First-principles data

cubic NpH2 (#225), ε_biax = +1.6% in the (001) plane / HSE06 (remark: not the ground state) / density of electronic states g(E) within roughly 0.2 eV on either side of the Fermi level 0.382 states/eV per atom / spin polarization near the Fermi level 48.72 % / largest local magnetic moment (spin contribution) 2.919 μ_B
trigonal ZrSnPtS6 (#163) / optB88-vdW / effective mass of electrons 1.55 m_e
hexagonal SrPtNi4 (#187) / SevenNet-l3i5 (machine-learned potential) (remark: without LO-TO splitting) / highest Γ-point phonon frequency 262 1/cm
monoclinic MnCo2Pt4Ni (#10) / PET-OMat-S (machine-learned potential) / E_f -0.16 eV atom⁻¹
trigonal ordered Zr0.5Hf0.5N (#156), at the lattice parameters of ZrTiN2 / r²SCAN / calculated band gap 0.00 eV
CoAuCu2In8 (I4/mmm) / PET-OMat-S (machine-learned potential) (remark: without LO-TO splitting) / highest Γ-point phonon frequency 185 1/cm
tetragonal SnZnSe2 (#122) / PBEsol / effective mass of electrons 0.29 m_e
triclinic C5H8BrIN2OSe (#2) / SevenNet-l3i5+D3(BJ) (machine-learned potential) / V/N 13.1 Å³ per atom
rhombohedral La2FeNiO6 (#148) / HSE06 / largest local magnetic moment (spin contribution) 2.238 μ_B
corundum-type In2O3 (R-3c) / r2SCAN0 / calculated minimum direct band gap 3.881 eV [experiment: In2O3 (cubic, Ia-3): band gap 2.8 eV]
H2CoO2, sheet, spins up-up-down / rev-vdW-DF2+SOC / density of electronic states g(E) within roughly 0.4 eV on either side of the Fermi level 0.679 states/eV per atom / largest local magnetic moment (spin contribution) 2.489 μ_B / maximum absolute site-resolved orbital moment m_orb 0.356 μ_B / relative energy vs. the run started with all spins parallel 38.68 meV per Co atom
AgCu5 (R32) / optB88-vdW (remark: doubtful: it includes the strain energy of another functional's geometry) / E_f 0.08 eV atom⁻¹
Li2CdSiS2Se2 (C2) / r²SCAN / E_f -1.06 eV atom⁻¹
Sn6SiGe3 (Imm2), at 1 GPa / GFN1-xTB (tight binding) / V/N 28.7 Å³ per atom
rhombohedral Tl4MnSnF12 (#166), ε_biax = -0.5% in the (0001) plane / r²SCAN / effective mass of electrons 4.54 m_e
TaTi5C4 (P3m1) / PBEsol / density of electronic states g(E) within roughly 0.2 eV on either side of the Fermi level 0.544 states/eV per atom / spin polarization near the Fermi level 9.47 % / largest local magnetic moment (spin contribution) 0.086 μ_B
orthorhombic Cs2SnF2Br2Cl2 (#69) / HSE06 / E_f -1.94 eV atom⁻¹
Ta4VCr5 (P4/mmm) / HSE06 / calculated band gap 0.00 eV
CuCd2ScTe4 (I-42m) / GAM / elastic tensor component C13 25.97 GPa / elastic tensor component C33 41.12 GPa / elastic tensor component C44 15.94 GPa / Hill-averaged Poisson ratio 0.329 / isotropic aggregate V_P 3.111 km s⁻¹ / transverse sound velocity v_t of the polycrystalline aggregate 1.572 km s⁻¹
rhombohedral Sr2La2NiW2O12 (#166), under an applied pressure of 20 GPa / r²SCAN / V/N 11.3 Å³ per atom
monoclinic Ta5Pt (#12) / rVV10 / density of electronic states g(E) within roughly 0.2 eV on either side of the Fermi level 0.668 states/eV per atom
orthorhombic Ta3WAl12 (#71), ε_biax = +3% in the (001) plane / mBEEF / density of electronic states g(E) within roughly 0.4 eV on either side of the Fermi level 0.297 states/eV per atom
tetragonal BeMnS2 (#122), under an applied pressure of 4.5 GPa / PBEsol / magnetization M 0.00 μ_B/atom
tetragonal ordered AlAs0.25Sb0.75 (#121) / r²SCAN / transverse sound velocity v_t of the polycrystalline aggregate 2.923 km s⁻¹ / elastic-constant Debye temperature T_D 319.4 K
cubic AuIn2 (#225), ε_biax = +1.5% in the (110) plane / LDA / V/N 23.0 Å³ per atom [experiment: unstrained AuIn2 (Fm-3m): volume 22.91 Å³/atom (diffraction)]
tetragonal LiMgBN2 (#119) / r²SCAN / calculated minimum direct band gap 3.899 eV
okayamalite (Ca2B2SiO7) / evGW@r2SCAN / calculated band gap 9.34 eV
trigonal NaMgAsI6 (#149) / PBEsol (remark: doubtful) / effective mass of electrons 0.68 m_e
cubic WAg (#221) / PBEsol (remark: without LO-TO splitting) / highest Γ-point phonon frequency 160 1/cm
orthorhombic ordered Sn0.4Ge0.3Si0.3 (#44) / PBEsol / calculated band gap 0.00 eV
monoclinic C8H4N2S2 (#14), under an applied pressure of 1.5 GPa / HSE06+D3 (remark: doubtful) / effective mass of electrons 5.39 m_e
rhombohedral Hf2Ti2NbN5 (#166), ε_biax = +1.2% in the (0001) plane / HSE06 / calculated band gap 0.00 eV